Pb₄SrTe₅ [I4/mmm, #139] | r2SCAN+rVV10 | average volume per atom 34.8 Å³/atom
Ta₄Na₃KSi₈O₂₈ [P1, #1] | DFT-r2SCAN | average volume per atom 14.4 Å³/atom
Zn2MnO3 [Cmc21] | HSE06+D3 | average volume per atom 12.1 Å³/atom
OsPaSb [F4̄3m, #216] | DFT-r2SCAN | average volume per atom 23.7 Å³/atom
CsRb4SnP3 [P21/c] | r2SCAN+rVV10 | average volume per atom 33.8 Å³/atom
Pb4Ru4O13 [F-43m] | DFT-r2SCAN | average volume per atom 13.0 Å³/atom
Sn₂GeOsS₄ [P1, #1] | DFT-r2SCAN | average volume per atom 21.3 Å³/atom
BiInAuPt [P2₁/m, #11] | DFT-r2SCAN | average volume per atom 22.2 Å³/atom
CoZn₄S₅ [I4̄, #82] | DFT-r2SCAN | average volume per atom 19.4 Å³/atom
WLi₂Se₄ [I4̄, #82] | r2SCAN+rVV10 | average volume per atom 25.6 Å³/atom
NiHoSrH₅ [P2₁3, #198] | DFT-r2SCAN | average volume per atom 12.1 Å³/atom
γ′-V₂O₅ | r2SCAN+U | average volume per atom 13.8 Å³/atom; vs measured: V2O5 (Pmmn): volume = 12.80 Å³/atom (292 K, diffraction)
Pb₂Pt₃S₂ [R3̄m, #166] | DFT-r2SCAN | average volume per atom 21.9 Å³/atom
TiZnLa₃S₇ [P6₃, #173] | DFT-r2SCAN | average volume per atom 23.4 Å³/atom
TaMgBaN₃ [Cmcm, #63] | DFT-r2SCAN | average volume per atom 14.7 Å³/atom
TaTiPbRbS₆ [P2₁/m, #11] | DFT-r2SCAN | average volume per atom 23.6 Å³/atom
InLaSb₂ [P2₁/m, #11] | r2SCAN+rVV10 | average volume per atom 29.3 Å³/atom
L21 InZrCu₂ | r2SCAN+rVV10 | average volume per atom 16.1 Å³/atom; vs measured: volume = 16.15 Å³/atom (diffraction)
Ca2BiNbO6 [P21/c] | DFT-r2SCAN | average volume per atom 13.6 Å³/atom
In₄AsP₃ [I4̄2m, #121] | r2SCAN+rVV10 | average volume per atom 26.1 Å³/atom
Ni2FeO3 [Immm] | DFT-r2SCAN | average volume per atom 9.3 Å³/atom
MgSi₂P₂Cl₂ [R3m, #160] | r2SCAN+rVV10 | average volume per atom 21.4 Å³/atom
SiO₄S [P2₁/c, #14] | r2SCAN+rVV10 | average volume per atom 13.5 Å³/atom
chalcopyrite BeSiAs₂ | DFT-r2SCAN | average volume per atom 18.9 Å³/atom